When NiB (Cmcm) is measured, the volume is 8.02 Å³/atom (diffraction).
Q: What does r2SCAN give for NiB (I41/amd, #141)?
A: The volume is 7.9 Å³ per atom.

Task: estimate the PBEsol result for In2AlPAs2 (I-4m2, #119).
Answer: volume 25.4 Å³ per atom

As measured, Rb2NaRhF6 (Fm-3m) has a volume of 15.31 Å³/atom (diffraction).
Q: What does HSE06 give for Rb2NaRhF6 (Fm-3m)?
A: The volume is 15.6 Å³ per atom.

Q: What does PET-OMAD-S (machine-learned potential) give for LuAg5 (C2/m) (remark: doubtful: it relaxed to a cell whose proportions differ from the given one's by over 8%)?
A: The volume is 18.2 Å³ per atom.